[r²SCAN-L] B2 TiPd: volume = 16 Å³ per atom; vs expt.: volume 16.08 Å³/atom (diffraction)
[PET-OMat-S (machine-learned potential)] ordered Ba0.5Sr0.5Cl2 [#123], biaxially strained by +0.8% in the (110) plane: volume = 32 Å³ per atom
[EAM (force field)] Ag-Cu compound Ag2Cu5 [#15]: volume = 14 Å³ per atom
[LDA] SnHfO4 [Cc]: volume = 29 Å³ per atom
[PET-OMAD-S (machine-learned potential)] CsH [Pm-3m], +3% biaxial strain in the (111) plane: volume = 27 Å³ per atom; vs expt.: unstrained CsH (Fm-3m): volume 32.40 Å³/atom (diffraction)
[r²SCAN] IrCu [I41/amd]: volume = 13 Å³ per atom
[GGA-PBEsol] Ba2CdSeO6 [#225]: volume = 14 Å³ per atom
[TPSS] ZrGe2O6 [#162]: volume = 11 Å³ per atom
[r²SCAN] chromium titanium tantalum nitride (Cr2TiTaN4) [#8]: volume = 10 Å³ per atom
[GGA-PBEsol] NbSi2O6 [P-31m]: volume = 9 Å³ per atom
[PET-OMat-S (machine-learned potential)] In2Ga3N4Sb [R3m]: volume = 17 Å³ per atom
[GGA-PBEsol] Hg3ZnS2Te2 [P3m1], +1.2% biaxial strain in the (0001) plane: volume = 29 Å³ per atom
[SevenNet-l3i5 (machine-learned potential)] Sr2WTiO6 [C2/m], -2.4% uniaxial strain along [100]: volume = 13 Å³ per atom
[MACE-MPA-0 (machine-learned potential)] Mg-Sc-Ni compound Mg2ScNi9 [#166]: volume = 13 Å³ per atom
[MACE-MPA-0 (machine-learned potential)] Ca3NdPd4 [P4/mmm]: volume = 23 Å³ per atom
[HSE] AuGaSTe [#9]: volume = 27 Å³ per atom